formula & space group & system & functional & result & experimental value \\
\hline
Th2S3-type titanium(III) oxide & - & - & DFT (PBE) & lattice constant a 7.880 Å; lattice constant b 2.854 Å; lattice constant c 8.196 Å; density 5.180 g/cm³; mean distance to the nearest neighbour 2.054 Å; shortest distance between two atoms 2.002 Å & a = 7.824, b = 2.85, c = 8.121 Å (powder, synchrotron X-ray diffraction, on the paper's own axes); Ti2O3 (corundum type, R-3c): density = 4486 kg/m³ \\
Li$_{2}$SrGeS$_{4}$ & #121 & (001) biaxial strain, ε$_{∥}$ = +0.8% & DFT-LDA & lattice constant a 6.505 Å; lattice constant c 7.513 Å & unstrained Li2SrGeS4 (I-42m): a = 6.542, c = 7.751 Å (293 K, diffraction) \\
GeSi$_{4}$C$_{5}$ & #8 & nitrogen replacing carbon (site 4 of 5), 1 out of 15 & DFT (PBE) & lattice constant a 10.35 Å; lattice constant b 3.123 Å; lattice constant c 7.637 Å; mean distance from the doped site to its 4 nearest neighbours 1.927 Å; change in volume per atom -0.804 % & - \\
HgInGaTe$_{4}$ & #82 & cadmium replacing indium, 1 out of 5 & r2SCAN meta-GGA & lattice constant a 6.328 Å; lattice constant c 12.11 Å; mean distance from the doped site to its 4 nearest neighbours 2.827 Å; change in volume per atom -0.646 % & - \\
ThRu$_{2}$B$_{2}$ & #70 & iron replacing ruthenium, 25% Fe doping & r2SCAN meta-GGA & lattice constant a 6.368 Å; lattice constant b 8.955 Å; lattice constant c 10.05 Å; mean distance from the doped site to its 4 nearest neighbours 1.998 Å; change in volume per atom -3.670 % & - \\
aluminum antimonide & #156 & tellurium replacing antimony, 1-in-18 doping, with -0.75% equibiaxial strain parallel to (0001) & DFT (PBEsol) & lattice constant a 4.317 Å; lattice constant c 7.113 Å; mean distance from the doped site to its 4 nearest neighbours 2.734 Å; change in volume per atom -0.556 % & - \\
NiAs-type chromium antimonide & - & - & DFT (PBE) & lattice constant a 4.008 Å; lattice constant c 5.852 Å; density 7.088 g/cm³; mean distance to the nearest neighbour 2.738 Å; shortest distance between two atoms 2.738 Å & a = 4.11, c = 5.46 Å (NiAs type), density = 7.11 g/cm³ (hexagonal, 298 K) \\
Ge2STe & R3m & - & rev-vdW-DF2 & lattice constant a 4.017 Å; lattice constant c 20.48 Å & - \\
MgZnO$_{2}$ & #166 & indium replacing zinc, 1 out of 7 & DFT (PBE) & lattice constant a 3.080 Å; lattice constant c 15.06 Å; mean distance from the doped site to its 6 nearest neighbours 2.236 Å; change in volume per atom 4.337 % & - \\
Ge2SiN4 & Cc & In substituting for Ge (site 1 of 2), 1 in 8 & DFT (PBEsol) & lattice constant a 6.779 Å; lattice constant b 9.574 Å; lattice constant c 5.848 Å; mean distance from the doped site to its 4 nearest neighbours 2.059 Å; change in volume per atom 3.401 % & - \\
HfTiN$_{2}$ & #59 & tungsten replacing titanium, 1 out of 8 & r2SCAN meta-GGA & lattice constant a 3.121 Å; lattice constant b 4.400 Å; lattice constant c 6.202 Å; mean distance from the doped site to its 6 nearest neighbours 2.229 Å; change in volume per atom 0.181 % & - \\
Ni$_{2}$AlAs & #31 & - & DFT (PBE) & lattice constant a 3.511 Å; lattice constant b 5.393 Å; lattice constant c 5.730 Å; density 6.712 g/cm³; mean distance to the nearest neighbour 2.370 Å; shortest distance between two atoms 2.346 Å & - \\